Benchmark for CeMnSi (P4/nmm)

Lattice constant a
- calculated, DFT-r2SCAN: 4.15 Å
- calculated, DFT-PBEsol: 4.095 Å
- lab: 4.125 Å
- lab: 4.135 Å (powder diffraction)
- lab: 4.124 Å (powder X-ray diffraction)

Lattice constant c
- calculated, DFT-PBEsol: 6.39 Å
- calculated, DFT-r2SCAN: 6.435 Å
- lab: 7.285 Å
- lab: 7.312 Å (powder diffraction)
- lab: 7.329 Å (powder X-ray diffraction)